Computed values

Calculations on Co2P (space group Fm-3m) (no spin) with DFT-r2SCAN yield an average volume per atom of 11 Å^3/atom. Measurements on Co2P (Pnma) find a volume of 10.92 Å³/atom (diffraction). With DFT-PBE, we obtain for Li3HS (space group #194) an average volume per atom of 14 Å^3/atom. With r2SCAN+rVV10, we obtain for AgAuBr2 (space group #111) an average volume per atom of 27 Å^3/atom. Calculations on HoGaAl (space group #187) with DFT-r2SCAN yield an average volume per atom of 20 Å^3/atom. With DFT-r2SCAN, we obtain for YPdIn2 (space group #63) an average volume per atom of 22 Å^3/atom. With DFT-r2SCAN, we obtain for CaTeO3 (space group #76) an average volume per atom of 16 Å^3/atom. In experiments on CaTeO3 (P-1), the volume is 16.41 Å³/atom (200 K, diffraction). Calculations on B4CO4 (space group #36) with DFT-r2SCAN yield an average volume per atom of 7 Å^3/atom. With DFT-PBE, we obtain for Ta2RuB2 (space group #128) an average volume per atom of 12 Å^3/atom.